In experiments on undoped Al2O3 (R-3c), the band gap is 8.8 eV. Within mBJ, P substituting for O in Al2O3 (R-3) (1 in 24) (remark: doubtful) is found to have a calculated widest gap near the Fermi level of 2.910 eV.
A 2D sheet of gallium(II) telluride was studied in HSE03, where its calculated widest gap near the Fermi level equals 1.964 eV and its calculated gap between filled and empty levels equals 1.964 eV.
Experiment gives TiO2 (I41/amd) a band gap of 3.4 eV. titania (P6_422, no. 181) was studied in HSE, where its calculated widest gap near the Fermi level equals 5.004 eV and its calculated gap between filled and empty levels equals 5.004 eV.
Vanadium substituting for Ti (site 1 of 2) in ordered Hf0.25Ti0.75O2 (C222, no. 21) (sublattice concentration 1/9) was studied in GGA-PBE, where its calculated widest gap near the Fermi level equals 1.941 eV and its calculated gap between filled and empty levels equals 0.123 eV.